Calculations on scandium lutetium aluminum oxide (ScLu₂AlO₆) (R3, #146) with DFT (PBE) yield a theoretical min. direct gap of 4.769 eV.

With GW (G0W0@PBE), we obtain for ordered RuGe₀.₅Si₀.₅ (P2₁, #4) (-2.25% [010] uniaxial strain) (remark: doubtful: the gap is so narrow that the bands may be crossed or inverted) a theoretical min. direct gap of 0.293 eV. Experimentally, unstrained RuGe0.5Si0.5 (alloy, P213) has a band gap of 0.2 eV (electrical transport).

Calculations on Li2CdZnF6 (R3) (-1.5% biaxial strain in the (11-20) plane, other dimensions held) with vdW-DF2 yield a theoretical min. direct gap of 3.999 eV.

With PBE0@PBE, we obtain for tetragonal ZrO₂ (+1% [110] uniaxial strain) a theoretical min. direct gap of 6.822 eV. In the lab, ZrO2 (tetragonal, P42/nmc) shows a smallest direct gap of 5.87 eV (film, nanostructure, 5 nm layers in Al2O3 nanolaminate, Al2O3 absorption subtracted, optical transmission and reflection).

With DFT-LDA, we obtain for Ge3Si3N8 (Pm) (+1.5% biaxial strain in the (001) plane, other dimensions held) a theoretical min. direct gap of 3.364 eV.

Calculations on RbNaHI (P4mm, #99) with DFT (PBEsol) yield a theoretical min. direct gap of 3.465 eV.

Calculations on Sn4PtS10 (P-3m1) (on the lattice of Sn4PtSe10) with DFT-LDA yield a theoretical min. direct gap of 0.710 eV.

With rev-vdW-DF2, we obtain for GaTaAs₂Br₂ (Pm, #6) a theoretical min. direct gap of 0.743 eV.

With PBEsol0, we obtain for ordered Sc₀.₂₅In₀.₅Ga₀.₂₅N (P3m1, #156) a theoretical min. direct gap of 2.205 eV.

With PBE0@PBE, we obtain for beta-cristobalite SiO₂ (Fd3̄m, #227) (under biaxial strain of -1% in the (111) plane) a theoretical min. direct gap of 7.933 eV. Experimentally, unstrained SiO2 (P42/mnm) has an optical gap of 8.75 eV (single crystal, 290 K, optical absorption threshold).

With DFT (PBEsol), we obtain for SnSi7C8 (P3m1) (-3% uniaxial strain along [0001]) a theoretical min. direct gap of 2.599 eV.

With HSE06@PBE, we obtain for ordered Hf₀.₅Zr₀.₅O₂ (P2₁/m, #11) a theoretical min. direct gap of 6.383 eV.

Calculations on In2TeSe (Cm) (+2.25% shear strain between [001] and [010]) with r2SCAN+D3(BJ) yield a theoretical min. direct gap of 0.703 eV.

Calculations on Ruddlesden-Popper Ba2ZrO4 (I4/mmm) (+3% uniaxial strain along [110]) with DFT (PBE) yield a theoretical min. direct gap of 3.144 eV.

With r2SCAN meta-GGA, we obtain for ordered Ba₀.₅Ca₀.₅HfO₃ (P4/mmm, #123) a theoretical min. direct gap of 4.508 eV.

With GFN1-xTB (tight binding), we obtain for GeSi₂N₄ (Imma, #74) (under biaxial strain of -0.8% in the (001) plane) a theoretical min. direct gap of 1.323 eV.